Calculated properties

Crystal; Space group; observed; Functional; Result
BaCr₂O₄; Pmmn, #59; volume = 13.37 Å³/atom (diffraction); r2SCAN+U; atomic volume 13.5 A^3/atom
dicobalt boride (Co₂B); I4/mcm, #140; volume = 8.85 Å³/atom (diffraction); r2SCAN; atomic volume 8.6 A^3/atom
TaMnP; Pnma; -; r2SCAN; magnetic moment per atom 0.00 μB/atom
orthorhombic arsenic anhydride; -; cohesive energy = 4.0329 eV per atom (0 K); diffusion Monte Carlo on cohesion (with LDA's fixed nodes); diffusion Monte Carlo cohesive energy 4.11 eV/atom
perovskite CaRhO₃; -; -; r2SCAN; atomic volume 11.3 A^3/atom
CaZnO₂; Pnma, #62; -; r2SCANh; formation energy -2.40 eV/atom
BaMgSe2; Cmcm; -; r2SCAN+rVV10; formation energy -1.91 eV/atom
manganese tetrafluoroborate (Mn(BF₄)₂); Pnma, #62; -; r2SCAN+U; formation energy -3.07 eV/atom
MnTi2S6; P-3m1; -; r2SCAN; "V_avg (vs. Li, lower cutoff 0.05 V) 1.34 V; Li storage capacity down to 0.05 V 938 mAh/g; volume change on Li uptake down to 0.05 V 79 %"
Ti₃InC₂ MAX phase; -; -; r2SCAN; theoretical energy band gap 0.00 eV
Tb₃Ni₆Sn₅; Immm, #71; -; r2SCAN; "G-modulus 48 GPa; modulus of elasticity 125 GPa"
Pd6CuTe; C2/m; -; r2SCAN; bulk modulus 160 GPa
Fe₂Co₃Al; P-3m1, #164; -; PBEsol; "theoretical density 7.85 g/cm^3; formation energy with respect to competing phases 8 meV per atom; DOS(EF) 0.40 per eV per atom"
CaMn₄Al₈; I4/mmm, #139; -; r2SCAN; atomic volume 16.0 A^3/atom
BaTa₂V₂O₁₁; R-3m, #166; -; r2SCAN+U; magnetic moment per atom 0.00 μB/atom
Mo₂Ni₃Ge; P6₃/mmc, #194; -; r2SCAN; "G-modulus 126 GPa; modulus of elasticity 323 GPa"
Mg₆TiO₈; Fm-3m, #225; -; r2SCAN; atomic volume 10.0 A^3/atom
PbGa2GeS6; Fdd2; -; r2SCAN+rVV10; formation energy -0.66 eV/atom
CsLu₄F₁₃; Cm, #8; -; r2SCAN0; formation energy -4.32 eV/atom
AcAlO₃; Pm-3m, #221; -; HSEsol; formation energy -3.54 eV/atom
NaSi2O4(OH); C2/m; -; HSE06; theoretical energy band gap 6.46 eV
SiI₂Br(111); Pnma, #62; -; r2SCAN+rVV10; surface energy per unit area 0.11 J/m²
Ba₂Sc₂O₅; Ima2, #46; -; diffusion Monte Carlo on cohesion (with LDA's fixed nodes); diffusion Monte Carlo cohesive energy 6.27 eV/atom
Cu2InGaTe4; I-4; -; r2SCAN; bulk modulus 52 GPa